In the lab, unstrained Cu2S3Si (Cc) shows a band gap of 2.56 eV (powder). With DD-RSH-CAM, we obtain for monoclinic Cu<sub>2</sub>S<sub>3</sub>Si (+3.6% shear deformation between [100] and [010]) a theoretical lowest direct bandgap of 3.011 eV.